Computed values

GeSb2S4 (space group R3m, no. 160), -0.75% isotropic strain within the (0001) plane by rev-vdW-DF2 => energy difference ΔE with respect to the unstrained lattice 0.935 meV atom⁻¹, average in-plane stress (tensile positive) -0.783 GPa
TiZrSrBaO6 (space group Pmm2, no. 25) by PBEsol => electron effective mass m* 1.86 m0
SnO2 (space group P4_2/nmc, no. 137) by r2SCAN+rVV10 => volume per atom 11 Å³ per atom [observed: SnO2 (P42/mnm): volume = 11.91 Å³/atom (diffraction)]
NiAs-type MoN (space group P63/mmc), +1.5% biaxial strain in the (0001) plane by PBEsol => lattice strain perpendicular to the (0001) planes -0.847 %